First-principles data

AuCu3-type YIn3 (Pm-3m)
functional: PET-OMat-S (machine-learned potential)
V/N: 25 Å³ per atom
expt.: volume = 24.33 Å³/atom (diffraction)

orthorhombic RuTe2
functional: GGA-PBEsol
remark: without LO-TO splitting
highest-frequency Γ mode without LO–TO splitting: 246 cm⁻¹
expt.: RuTe2 (Pa-3): highest zone-centre phonon = 247 cm⁻¹ (single crystal, 80 K, far-infrared reflectance peak)

V3S2 (R32, no. 155), lattice fixed to that of Ni3S2
functional: LDA
density of states within about 0.2 eV of the Fermi energy: 1.094 states/eV per atom

wurtzite ZnS (P63mc), +1.5% biaxial strain in the (0001) plane
functional: GW (G0W0 from PBEsol)
calculated energy gap: 3.4 eV
expt.: unstrained ZnS (2H, P63mc): band gap = 3.91 eV (2 K, gap at Gamma)

ScAg4 (I4/m)
functional: GGA-PBEsol
B0: 113 GPa

Zr3Si (Pm-3m, no. 221)
functional: GGA-PBE
remark: doubtful: it includes the strain energy of another functional's geometry
formation energy: -0.4 eV per atom
expt.: Zr3Si (P42/n): formation enthalpy = -52 kcal/mol (single crystal, 298.15 K)

NaCl-type CaS, (001) biaxial strain, ε = +0.8%
functional: GGA-PBEsol
G_VRH: 40.88 GPa
Young's modulus E in the Hill approximation: 99.43 GPa
strain energy per atom: 1.312 meV/atom
average of the two in-plane principal stresses (tension taken as positive): 1.171 GPa
ν_VRH: 0.216

AlBNP (P3m1, no. 156)
functional: LDA
me*: 0.42 mₑ

Nb (Im-3m, no. 229)
functional: GGA-PBE
V/N: 18 Å³ per atom
expt.: volume = 17.98 Å³/atom (diffraction)

ε-TaN (P-62m, no. 189)
functional: GGA-PBEsol
density of states within about 0.2 eV of the Fermi energy: 0.096 states/eV per atom
isotropically averaged Drude plasma energy: 3.266 eV
ωp (basal plane): 3.262 eV
free-carrier plasma energy in the c direction: 3.276 eV
bulk resistivity × MFP, directional mean: 34.35 10⁻¹⁶ Ω m²
in-plane ρ0 × λ (⊥ c): 33.38 10⁻¹⁶ Ω m²

TiTaAg2 (P-6m2, no. 187)
functional: GGA-PBEsol
formation energy: 0.2 eV per atom

ordered Cs0.75Li0.25F (Pm-3m, no. 221)
functional: GGA-PBE
B0: 23 GPa

Ir3Pt (P-6m2, no. 187)
functional: GGA-PBE
density of states within about 0.2 eV of the Fermi energy: 1.430 states/eV per atom
mean carrier speed at the Fermi energy: 4.027 10⁵ m/s

InGaTe2 (P4/mmm)
functional: GGA-PBEsol
B0: 52 GPa

ordered Ta0.5Nb0.5Mo (Fm-3m, no. 225)
functional: GGA-PBEsol
remark: doubtful
ρ(300 K): 4 μΩ·cm

IrO2 (P42/mnm)
functional: GGA-PBE
density of states within about 0.2 eV of the Fermi energy: 0.512 states/eV per atom